1. CNRu₂Ti₄ (P3̄m1): PBEsol density of states N(E) averaged over approximately EF ± 0.2 eV 0.525 states/eV per atom
2. AlO₃Y (Imma), under 2 GPa pressure: PBE (remark: doubtful: it includes the strain energy of another functional's geometry) enthalpy difference with respect to the R3̄c structure -1.88 meV/atom
3. NiO (R3̄m), +1.5% strain applied along the [112̄0] axis: PET-OMat-S (machine-learned potential) strain energy Es 1.383 meV/atom, uniaxial stress (tension positive) 3.247 GPa
4. FeO₆Sr₂Ta (P4/mmm): r2SCAN density of states N(E) averaged over approximately EF ± 0.2 eV 0.144 states/eV per atom, spin polarisation of the electronic states near the Fermi level -67.48 %, maximum spin magnetic moment on a single atom 3.995 μB
5. WSe2 (R3m), on the lattice of WS2: LDA computed energy gap 0.7 eV; vs experimental value: unstrained WSe2 (P63/mmc): band gap 1.16 eV (single crystal, indirect, photocurrent spectroscopy)
6. In2Al3As5 (R3m): PBEsol orientationally averaged effective hole mass (harmonic average) 0.133 mₑ
7. BaO₆SrTi₂ (P4/mmm), biaxially strained by +3% in the (001) plane, cell otherwise fixed: r2SCAN electron effective mass m* 0.65 mₑ
8. AlN₈ScY₆ (C2/m): LDA formation energy -2.0 eV per atom
9. HfMg₂O₆Si (R3): SevenNet-0 (machine-learned potential) c44 69.36 GPa
10. SnGe3Si2N8 (Pm): PBE orientationally averaged effective hole mass (harmonic average) 1.560 mₑ
11. La₄O₁₂Si₂Zr (R3̄), (0001) biaxial strain, ε = -1.6%: PBEsol atomic volume 11 Å³/atom
12. CuFeH₄ (Cmmm): PBE atomic volume 7 Å³/atom
13. Ta2WMoP4 (Pm): PET-OMat-S (machine-learned potential) formation energy -0.6 eV per atom
14. NiPt (R3̄m): r2SCAN magnetization M 0.5 μB/atom; vs experimental value: NiPt (disordered, Fm-3m): saturation moment per atom 0.25 μB (disordered, vibrating sample magnetometer)
15. TaCrC2 (R-3m): PBEsol density of states N(E) averaged over approximately EF ± 0.2 eV 0.548 states/eV per atom, average band velocity magnitude at EF 3.544 10⁵ m/s, spin polarisation of the electronic states near the Fermi level 31.95 %, maximum spin magnetic moment on a single atom 1.710 μB
16. HfNi₂O₆Ti (R3), (0001) biaxial strain, ε = +1.6%: PBEsol magnetization M 0.4 μB/atom
17. HfO₆Sr₂Ti (Amm2), (001) biaxial strain, ε = -1%: PBE strain energy Es 2.791 meV/atom, half-trace of the in-plane stress tensor (compression negative) -3.161 GPa
18. thortveitite-type O₇Si₂Y₂, (100) biaxial strain, ε = -0.8%: PBE atomic volume 13 Å³/atom; vs experimental value: unstrained O7Si2Y2 (C2/m): volume 12.92 Å³/atom (280 K, diffraction)
19. 21R-SiC (R3m): r2SCAN+rVV10 (remark: doubtful: it includes the strain energy of another functional's geometry) total energy with respect to the P63mc structure -0.71 meV/atom
20. NdO₅SrV₂ (P4/mmm): HSE06 maximum spin magnetic moment on a single atom 2.992 μB
21. Cd₅SeTe₄ (R3m): PBE+D3 atomic volume 34 Å³/atom
22. TeZn (P6₃mc): PBE computed energy gap 1.1 eV; vs experimental value: TeZn (F-43m): band gap 2.3 eV (bulk)
23. Cd₂MgO₄Zn (P3m1): SevenNet-0 (machine-learned potential) formation energy -1.5 eV per atom
24. SZn (P6₃mc), with the lattice vectors of ZnSe: PBE lowest zone-center optical phonon frequency (negative if imaginary) 71.67 1/cm, mean high-frequency relative permittivity 6.129; vs experimental value: unstrained SZn (SZn type): electronic permittivity 5.07
25. SeTeZn₂ (P4̄m2): PBE0 computed Eg^dir 2.644 eV; vs experimental value: ZnSe0.5Te0.5 (alloy, F-43m): band gap 2.3 eV
26. Ir₄ZnZr (F4̄3m): r2SCAN density of states N(E) averaged over approximately EF ± 0.2 eV 0.732 states/eV per atom
27. CoCu (P6̄m2), (112̄0) biaxial strain, ε = -2.4%: WC density of states N(E) averaged over approximately EF ± 0.2 eV 0.938 states/eV per atom, average band velocity magnitude at EF 3.357 10⁵ m/s, spin polarisation of the electronic states near the Fermi level -64.41 %, maximum spin magnetic moment on a single atom 1.595 μB
28. CO₃Tl₂ (C2/m), (010) biaxial strain, ε = +4.5%: PBEsol computed Eg^dir 2.317 eV
29. Bi7Br3 (C2/m), at 1 GPa: PBEsol a-axis lattice constant 17.74 Å, b 4.984 Å, unit-cell edge length c 7.404 Å, mass per unit volume 8.837 g cm⁻³, average nearest-neighbor distance 2.987 Å, shortest Br nearest-neighbour distance 2.865 Å
30. BaCaNbO₆Y (F4̄3m): MACE-MPA-0 (machine-learned potential) formation energy -3.1 eV per atom
31. AlInSb₂ (P4̄m2), +1% [100] uniaxial strain, lateral dimensions fixed: PBEsol lowest zone-center optical phonon frequency (negative if imaginary) 48.51 1/cm
32. GeSi₅ (Pmma), -0.8% strain applied along the [010] axis: PET-MAD-S 1.6 (machine-learned potential) atomic volume 20 Å³/atom